Computed values

ordered Si$_{0.5}$Sn$_{0.5}$ [P3m1, No. 156] | PET-OMAD-S (machine-learned potential) (remark: without LO-TO splitting) | highest optical phonon frequency at Γ 435 cm^-1
InTe [R3m] | LDA (remark: doubtful: the gap is so narrow that the bands may be crossed or inverted) | computed E$_{g}$^dir 0.098 eV; vs experiment: InTe (tetragonal TlSe-type, I4/mcm): band gap = 0.4 eV (77 K, scanning tunnelling spectroscopy)
ordered Ta$_{0.25}$Nb$_{0.75}$P [Imm2, No. 44] | MACE-MPA-0 (machine-learned potential) | G$_{H}$ 112.9 GPa | Hill-averaged Young's modulus 283.7 GPa | ν (Hill average) 0.256 | isotropic aggregate V$_{P}$ 6.638 km s⁻¹ | v$_{t}$ (polycrystal) 3.800 km s⁻¹ | θ$_{D}$^el 504.2 K
Ga$_{2}$NP [P3m1, No. 156] | PBE | V/N 16 Å³ per atom
GaPb [P63/mmc] | PBEsol | ρ 8.862 g/cm3 | mean distance between the gallium site and the 8 closest atoms 2.947 Å
WP [P-6m2], +3% biaxial strain in the (0001) plane, other dimensions held | PET-OMat-S (machine-learned potential) (remark: without LO-TO splitting) | highest optical phonon frequency at Γ 363 cm^-1
RbCoPBr [Cc, No. 9] | PBEsol | magnetic moment per atom 0.5 μB/atom
Hf$_{2}$TiS$_{6}$ [C2/m, No. 12], (001) biaxial strain, ε = +1% | r²SCAN+D3(BJ) | V/N 21 Å³ per atom
InGa6Sb7 [R3m], -1% uniaxial strain along [11-20] | PET-OMAD-S (machine-learned potential) | V/N 29 Å³ per atom
AuBe5-type ZrNi$_{5}$, (111) biaxial strain, ε = -1.6% | PBE | average DOS within approximately ±0.2 eV of the Fermi level 1.145 states/eV per atom | degree of spin polarisation around E$_{F}$ -20.56 % | largest single-site spin moment (m$_{max}$) 0.247 μ_B | energy relative to the unstrained structure 7.242 meV/atom | mean in-plane normal stress in the tension-positive convention -5.711 GPa
ordered TlGaS$_{0.25}$Se$_{1.75}$ [Pm, No. 6], (001) biaxial strain, ε = +2% | vdW-DF-C09 | V/N 28 Å³ per atom
ordered Hf$_{0.5}$Ti$_{0.5}$NbC$_{2}$ [R3m, No. 160] | LDA (VWN) | average DOS within approximately ±0.2 eV of the Fermi level 0.314 states/eV per atom